Computed values

When GaAl₂P₃ (P3m1, no. 156) (P = 0.5 GPa) is calculated with r²SCAN, the computed smallest valence-to-conduction band gap at the same k-point is 2.566 eV.
When PNO (Cc, no. 9) (+3% biaxial strain parallel to (001)) is calculated with PBEsol, the computed smallest valence-to-conduction band gap at the same k-point is 5.262 eV.
When perovskite KMgF₃ (shear strain of +2.25% between the [001] and [110] directions) is calculated with LDA, the computed smallest valence-to-conduction band gap at the same k-point is 7.698 eV.
When TlLaSTe (R3m, no. 160) (in the unit cell of KLaSTe) is calculated with HSE06, the computed smallest valence-to-conduction band gap at the same k-point is 2.821 eV.
We ran GW (G₀W₀@r2SCAN) on TeS₂ (C2, no. 5) (+3.6% biaxial strain parallel to (100)) and found that its computed smallest valence-to-conduction band gap at the same k-point is 1.767 eV.
When Cs₂TaOCl₅ (I4mm, no. 107) is calculated with DSH, the computed smallest valence-to-conduction band gap at the same k-point is 6.284 eV.
We ran HISS+SOC on NaCuInGaTe₄ (I4̄, no. 82) and found that its computed smallest valence-to-conduction band gap at the same k-point is 1.498 eV and its hole eff. mass (directional harmonic avg.) is 0.252 m_0.
When In₃P₂As (P4̄m2, no. 115) is calculated with HSE06, the computed smallest valence-to-conduction band gap at the same k-point is 1.042 eV.
When Al₃GaP₂As₂ (Amm2, no. 38) (uniaxial strain ε = -0.8% along [100]) is calculated with HSE06, the computed smallest valence-to-conduction band gap at the same k-point is 2.138 eV.
We ran HSE06 on Ba₂ZrTiO₆ (Fm3̄m, no. 225) (uniaxial strain ε = +0.75% along [111]) and found that its computed smallest valence-to-conduction band gap at the same k-point is 3.839 eV.
When SnSi₂ (I4₁/amd, no. 141) is calculated with TASK, the computed smallest valence-to-conduction band gap at the same k-point is 0.548 eV.
We ran HSE06 on BaZrPb₂O₆ (P4mm, no. 99) and found that its computed smallest valence-to-conduction band gap at the same k-point is 2.654 eV.
When Mg₄HgZnO₆ (C2/m, no. 12) is calculated with HSE06, the computed smallest valence-to-conduction band gap at the same k-point is 2.938 eV.
We ran HSE06 on NaInSTe (Cc, no. 9) and found that its computed smallest valence-to-conduction band gap at the same k-point is 2.390 eV.
When BaSr2CaTe4 (P2/m) (+1% biaxial strain in the (100) plane) is calculated with rev-vdW-DF2, the computed smallest valence-to-conduction band gap at the same k-point is 1.551 eV.
When SiP (R-3m) is calculated with TM, the computed smallest valence-to-conduction band gap at the same k-point is 2.064 eV. Experiment gives SiP (Cmc21) a band gap of 1.71 eV.
We ran B1WC on Bi2AlO4F (C2/m) and found that its computed smallest valence-to-conduction band gap at the same k-point is 4.263 eV.
We ran Hartree-Fock on YAgTe₂ (P2/m, no. 10) and found that its computed smallest valence-to-conduction band gap at the same k-point is 6.957 eV.
When GeC (R3̄m, no. 166) is calculated with PBEsol, the computed smallest valence-to-conduction band gap at the same k-point is 1.696 eV.
We ran r²SCAN on AuAlS2 (C2/c) (+1.5% biaxial strain in the (001) plane, other dimensions held) and found that its computed smallest valence-to-conduction band gap at the same k-point is 1.607 eV.
When HfPt₂Se₅Te (P3m1, no. 156) ((0001) biaxial strain, ε∥ = -2.4%, ε⊥ = 0) is calculated with HSE06+D3(BJ), the computed smallest valence-to-conduction band gap at the same k-point is 1.248 eV.
When In₃AlP₂As₂ (P3m1, no. 156) is calculated with LDA, the computed smallest valence-to-conduction band gap at the same k-point is 0.323 eV.
When zinc-blende BeS (F-43m) (+2% biaxial strain in the (110) plane) is calculated with GLLB-SC, the computed smallest valence-to-conduction band gap at the same k-point is 7.189 eV.
When BaPdO₃ (P6₃22, no. 182) (in the unit cell of CaPdO₃) is calculated with HSE06, the computed smallest valence-to-conduction band gap at the same k-point is 3.619 eV.